Simulation summary

Within PBE0@PBE, Ge3Si3N8 in Imm2 (+0.75% uniaxial strain along [100]) is found to have a theoretical E_g^dir of 3.925 eV.

In the lab, ZrO2 (monoclinic, P21/c) shows a smallest direct gap of 5.3 eV (electron energy loss spectroscopy). cubic ZrO2 in #225 was studied in DFT (LDA), where its theoretical E_g^dir equals 3.746 eV.

Within HSE06@PBE, BaSrZrSnO6 in #216 (+3% uniaxial strain along [001], other dimensions held) is found to have a theoretical E_g^dir of 5.793 eV.

Within r2SCAN+rVV10, Ga5AlN5P in #8 is found to have a theoretical E_g^dir of 0.220 eV.